First-principles data

Within GGA-PBEsol, Sr2SSe (P4/mmm) ((110) plane strained biaxially by -0.75%) is found to have a calculated band gap of 2.10 eV.

Na2ZnSnTe4 (sodium zinc tin telluride) (I-4) was studied in GGA-PBEsol, where its calculated band gap equals 1.15 eV.

Sc3InN4 (Pmmm) (-2.4% biaxial strain in the (010) plane) was studied in HSE, where its calculated band gap equals 1.83 eV.

Within r²SCAN, Mg3BN3 (P4/mmm) (+1% biaxial strain in the (001) plane) is found to have a calculated band gap of 0.54 eV.

Within M08-SO, K2Li2ThO4 (C2/m) (-2.25% biaxial strain in the (001) plane) is found to have a calculated band gap of 7.08 eV.

NaCd2AlS4 (I-42m) (on the lattice of AgCd2AlS4) was studied in HSE, where its calculated band gap equals 3.35 eV.

Mn3Mg2STe4 (R3m) was studied in r2SCANh (remark: not the ground state), where its calculated band gap equals 1.44 eV.

rock-salt CaO (Fm-3m) was studied in GGA-PBEsol, where its calculated band gap equals 3.55 eV. In the lab, CaO (Fm-3m) shows an optical gap of 6.9 eV (at an unstated temperature).